First-principles data

When rock-salt HfN [Fm-3m] is calculated with LDA (remark: without LO-TO splitting), the highest zone-center phonon is 519 cm⁻¹.

When tetragonal ScNbO4 [P-4m2] is calculated with GGA-PBEsol (remark: without LO-TO splitting), the highest zone-center phonon is 658 cm⁻¹.

When hexagonal Y2AlP3 [P-6m2] is calculated with PET-OMAD-S (machine-learned potential) (remark: without LO-TO splitting), the highest zone-center phonon is 344 cm⁻¹.

We ran PET-OMAD-S (machine-learned potential) on CaGa2As2 [R-3m] (+1% uniaxial strain along [11-20]) (remark: without LO-TO splitting) and found that its highest zone-center phonon is 271 cm⁻¹.

We ran SevenNet-l3i5 (machine-learned potential) on monoclinic PbCd3Se2Te2 [Pm] (remark: without LO-TO splitting) and found that its highest zone-center phonon is 164 cm⁻¹.

When trigonal LaYSc2O6 [P-3m1] is calculated with MACE-MPA-0 (machine-learned potential) (remark: without LO-TO splitting), the highest zone-center phonon is 676 cm⁻¹.

We ran GGA-PBEsol on monoclinic CdSbS2Br [C2/m] (-1.5% axial strain in the [100] direction) (remark: without LO-TO splitting) and found that its highest zone-center phonon is 308 cm⁻¹.

We ran GGA-PBE on tetragonal Sn2SbI [P4/mmm] (remark: without LO-TO splitting) and found that its highest zone-center phonon is 111 cm⁻¹.

We ran PET-MAD-S 1.6 (machine-learned potential) on monoclinic GeSi11 [Cm] (remark: without LO-TO splitting) and found that its highest zone-center phonon is 507 cm⁻¹.

When cubic MgMnSc4Se8 [F-43m] is calculated with PET-OMat-S (machine-learned potential) (remark: without LO-TO splitting), the highest zone-center phonon is 285 cm⁻¹.

When orthorhombic Nb2CuAl [Pmmm] is calculated with GGA-PBEsol (remark: without LO-TO splitting), the highest zone-center phonon is 352 cm⁻¹.

We ran PBEsol+D3 on rock-salt CsF [Fm-3m] (+2% biaxial strain in the (001) plane) (remark: without LO-TO splitting) and found that its highest zone-center phonon is 142 cm⁻¹. When CsF (Fm-3m) is measured, the highest zone-centre phonon is 127 cm⁻¹ (film, far-infrared transmission).

When orthorhombic TiMnB [Fmmm] is calculated with PET-OMat-S (machine-learned potential) (remark: without LO-TO splitting), the highest zone-center phonon is 661 cm⁻¹.

When hexagonal AlBN2 [P-6m2] is calculated with PBE+D4 (remark: without LO-TO splitting), the highest zone-center phonon is 1207 cm⁻¹.

We ran optB88-vdW on 1T-TiSe2 (at p = 1.5 GPa) (remark: without LO-TO splitting) and found that its highest zone-center phonon is 294 cm⁻¹.

When Cu2TaNbO6 [R3] is calculated with MACE-MPA-0 (machine-learned potential) (remark: doubtful; without LO-TO splitting), the highest zone-center phonon is 772 cm⁻¹.

We ran GGA-PBEsol on Sr2CaMoO6 [Fm-3m] (on the lattice of Ba2CaMoO6) (remark: without LO-TO splitting) and found that its highest zone-center phonon is 800 cm⁻¹.

We ran r²SCAN on monoclinic Mg2CdZn3O6 [Cm] (-0.75% axial strain in the [001] direction) (remark: without LO-TO splitting) and found that its highest zone-center phonon is 594 cm⁻¹.

We ran PET-OMat-S (machine-learned potential) on rock-salt SrO [Fm-3m] (remark: without LO-TO splitting) and found that its highest zone-center phonon is 197 cm⁻¹. Experimentally, it has a highest zone-centre phonon of 224 cm⁻¹.

We ran SevenNet-0 (machine-learned potential) on rhombohedral LiMg2Co3O8 [R3m] (remark: without LO-TO splitting) and found that its highest zone-center phonon is 590 cm⁻¹.

We ran GGA-PBEsol on Al3NP2 [P3m1] (remark: without LO-TO splitting) and found that its highest zone-center phonon is 668 cm⁻¹.

When monoclinic ZrSSe [C2/m] (uniaxial [010] strain of +1.5%, laterally clamped) is calculated with GFN1-xTB (tight binding) (remark: doubtful: it relaxed to a cell whose proportions differ from the given one's by over 8%; without LO-TO splitting), the highest zone-center phonon is 270 cm⁻¹.

We ran PBE+D3(BJ) on trigonal IrSe2 [P-3m1] (remark: without LO-TO splitting) and found that its highest zone-center phonon is 219 cm⁻¹.

We ran MACE-MPA-0 (machine-learned potential) on orthorhombic Ag2PbGeO4 [Ama2] (remark: without LO-TO splitting) and found that its highest zone-center phonon is 628 cm⁻¹.